Simulation summary

Ti₂Nb₂C₃N (Cmmm)
functional: BEEF-vdW
volume: 10.7 Å³/atom

MgCd2HgS4 (I-42m)
functional: DFT (PBEsol)
volume: 24.3 Å³/atom

Li2CdGeSe2S2 (P1)
functional: MACE-MPA-0 (machine-learned potential)
volume: 24.0 Å³/atom

η-Ti₃N₂
functional: HISS
volume: 10.8 Å³/atom

V2PtSi2 (Immm)
functional: r2SCAN meta-GGA
volume: 13.7 Å³/atom

TiWSi₄ (F222)
functional: PET-OMat-S (machine-learned potential)
volume: 13.9 Å³/atom

Ti₆O (P3̄1m), +2% uniaxial strain along [11-20]
functional: HISS
volume: 15.1 Å³/atom
experiment: unstrained Ti6O (P-31m): volume 15.43 Å³/atom (diffraction)

ordered Mg₁.₅Zn₀.₅IrSi (P3m1)
functional: r2SCAN meta-GGA
volume: 16.0 Å³/atom